{"formula": "Fe3Co3Mn2", "sg": "Pmmm, orthorhombic", "case": "using the Fe3Co3Pt2 cell parameters", "xc": "GGA-PBEsol", "mean nearest-neighbor separation [angstrom]": 2.517, "mean distance between the manganese site and the 12 closest atoms [angstrom]": 2.577}
{"formula": "GeSc2Se2Te2", "sg": "Imm2", "xc": "GGA-PBEsol", "average volume per atom [Å^3/atom]": 25.4}
{"formula": "NaSb", "sg": "P21/c", "case": "-0.8% biaxial strain in the (100) plane", "xc": "r²SCAN", "cell length a [angstrom]": 6.806, "lattice constant b [angstrom]": 6.285, "c-axis length [angstrom]": 12.38, "ρ_calc [g/cm3]": 4.075, "mean nearest-neighbor separation [angstrom]": 3.039, "shortest Na–neighbor distance in the first coordination shell [angstrom]": 3.218, "experiment": "NaSb (P21/c): a = 6.8, b = 6.34, c = 12.48 Å (experimental cell quoted from Crystal Structures 1, on the paper's own axes); unstrained NaSb (monoclinic, P21/c): density 4.03 g/cm³ (calculated density)"}
{"formula": "ordered NbTe1.5Se0.5", "sg": "P3m1, trigonal", "xc": "PBE+D3(BJ)", "mean density of states in a window of roughly ±0.2 eV centred on EF [states/eV per atom]": 0.852}
{"formula": "KSr2AsI2", "sg": "P-6m2, hexagonal", "xc": "HSE", "theoretical direct gap Eg,dir [eV]": 1.499}
{"formula": "alpha-molybdenum monoboride", "xc": "DFT-LDA", "mean density of states in a window of roughly ±0.2 eV centred on EF [states/eV per atom]": 0.321}
{"formula": "CsCl-type CoFe", "case": "(001) plane strained biaxially by -3.6%", "xc": "MEAM (force field)", "elastic strain energy [meV per atom]": 11.21, "mean biaxial stress (tension positive) [GPa]": -3.496}
{"formula": "Fe2Co", "sg": "R32, rhombohedral", "case": "(0001) plane strained biaxially by -2.25%", "xc": "GGA-PBEsol", "average volume per atom [Å^3/atom]": 9.5}
{"formula": "GeTiO4", "sg": "F-43m, cubic", "xc": "GGA-PBE", "average volume per atom [Å^3/atom]": 23.1}
{"formula": "BaGeZr2O6", "sg": "Pmm2, orthorhombic", "xc": "GGA-PBEsol", "electron effective mass [m₀]": 1.10}
{"formula": "TiSiC2", "sg": "P3m1", "xc": "PET-OMat-S (machine-learned potential)", "average volume per atom [Å^3/atom]": 11.9}
{"formula": "SnSiGeO6", "sg": "P1, triclinic", "case": "(010) plane strained biaxially by +1.6%", "xc": "DFT-LDA", "electron effective mass [m₀]": 0.47}
{"formula": "MnAl2B6", "sg": "C2/m", "xc": "MACE-MPA-0 (machine-learned potential)", "compression modulus [GPa]": 246}
{"formula": "MgB2ZrO6", "sg": "R-3, rhombohedral", "case": "(0001) plane strained biaxially by -2.25%, remaining dimensions unchanged", "xc": "PET-OMat-S (machine-learned potential)", "elastic strain energy [meV per atom]": 13.27, "mean biaxial stress (tension positive) [GPa]": -9.616}
{"formula": "ordered Hg0.25Cd0.75S0.75Se0.25", "sg": "P3m1, trigonal", "xc": "PET-OMat-S+D3(BJ) (machine-learned potential)", "ΔEf [eV/atom]": -0.52}
{"formula": "TiMoSi2", "sg": "Pmmm", "xc": "PET-MAD-S 1.6 (machine-learned potential)", "remark": "without LO-TO splitting", "maximum zone-center phonon frequency (no LO-TO splitting) [cm-1]": 418}
{"formula": "fluorite cadmium difluoride", "sg": "Fm-3m, cubic", "case": "(001) plane strained biaxially by -3.6%", "xc": "GGA-PBEsol", "wavenumber of the lowest-lying optical phonon at the Brillouin zone centre (negative if imaginary) [cm-1]": 235.4, "mean high-frequency relative permittivity": 2.920, "mean long-wavelength refractive index": 1.709, "double refraction (ne − no)": 0.026, "experiment": "unstrained CdF2 (Fm-3m): electronic permittivity 2.4, refractive index 1.56 (at 589 nm, 298 K)"}
{"formula": "Hg2TeS", "sg": "R-3m", "xc": "PET-OMat-S (machine-learned potential)", "average volume per atom [Å^3/atom]": 25.4}
{"formula": "In2AlSbAs2", "sg": "I-4m2, tetragonal", "xc": "DFT-LDA", "remark": "doubtful: the gap is so narrow that the bands may be crossed or inverted", "theoretical direct gap Eg,dir [eV]": 0.056}
{"formula": "Mg2ZnS3", "sg": "P-3m1, trigonal", "xc": "GGA-PBEsol", "ΔEf [eV/atom]": -1.16}
{"formula": "InN", "sg": "F-43m", "case": "-4.5% biaxial strain in the (001) plane", "xc": "PBE+D3", "average volume per atom [Å^3/atom]": 15.2, "experiment": "unstrained InN (P63mc): volume 15.39 Å³/atom (diffraction)"}
{"formula": "ordered CuGa0.5Al0.5O2", "sg": "P2/m, monoclinic", "xc": "GGA-PBEsol", "ρ_calc [g/cm3]": 5.723, "mean nearest-neighbor separation [angstrom]": 1.873, "cell length a [angstrom]": 5.055, "lattice constant b [angstrom]": 2.910, "c-axis length [angstrom]": 5.921, "∠(a, c) of the conventional cell [degrees]": 106.5}
{"formula": "HgZn2SeTe2", "sg": "P3m1, trigonal", "case": "(10-10) plane strained biaxially by +4.5%", "xc": "r²SCAN", "average volume per atom [Å^3/atom]": 30.3}
{"formula": "CdZn2Te3", "sg": "C2221", "case": "+2.25% biaxial strain in the (100) plane", "xc": "rev-vdW-DF2", "theoretical bandgap energy [eV]": 0.69}
{"formula": "ordered Ga1.5Al0.5NP", "sg": "P3m1, trigonal", "xc": "PET-MAD-S 1.6 (machine-learned potential)", "C44 [GPa]": 56.87, "Poisson's ratio (Voigt–Reuss–Hill average)": 0.267, "HV (empirical estimate) [GPa]": 9.826, "longitudinal sound speed in the polycrystalline material [km/s]": 6.800, "polycrystalline transverse sound velocity [km/s]": 3.836, "Debye temperature derived from elastic moduli [K]": 511.6}
{"formula": "BaSnTi2O6", "sg": "I4mm, tetragonal", "xc": "MACE-MPA-0+D3(BJ) (machine-learned potential)", "remark": "doubtful: it relaxed to a cell whose proportions differ from the given one's by over 8%", "average volume per atom [Å^3/atom]": 14.0}
{"formula": "V2WCN2", "sg": "Amm2, orthorhombic", "case": "(001) plane strained biaxially by +1.5%", "xc": "GGA-PBEsol", "mean density of states in a window of roughly ±0.2 eV centred on EF [states/eV per atom]": 0.124, "elastic strain energy [meV per atom]": 10.63, "mean biaxial stress (tension positive) [GPa]": 12.25}
{"formula": "ordered Sn0.5Ge0.25Si0.25O2", "sg": "Cmmm, orthorhombic", "case": "-2% uniaxial strain parallel to [010]", "xc": "GGA-PBEsol", "cell length a [angstrom]": 6.350, "lattice constant b [angstrom]": 6.362, "c-axis length [angstrom]": 6.056, "ρ_calc [g/cm3]": 6.329, "mean nearest-neighbor separation [angstrom]": 1.860, "shortest Si–neighbor distance in the first coordination shell [angstrom]": 1.779}
{"formula": "ordered Zn0.5Hg0.5S", "sg": "P4/mmm, tetragonal", "xc": "GGA-PBEsol", "average volume per atom [Å^3/atom]": 18.4}
{"formula": "Ru2Ni", "sg": "P-3m1, trigonal", "xc": "MACE-MPA-0 (machine-learned potential)", "wavenumber of the lowest-lying optical phonon at the Brillouin zone centre (negative if imaginary) [cm-1]": 101.6}
{"formula": "TiPtNi2Si4", "sg": "Pm", "xc": "GGA-PBE", "mean density of states in a window of roughly ±0.2 eV centred on EF [states/eV per atom]": 0.340}
{"formula": "In2NiAg", "sg": "F-43m", "xc": "GGA-PBEsol", "remark": "without LO-TO splitting", "maximum zone-center phonon frequency (no LO-TO splitting) [cm-1]": 163}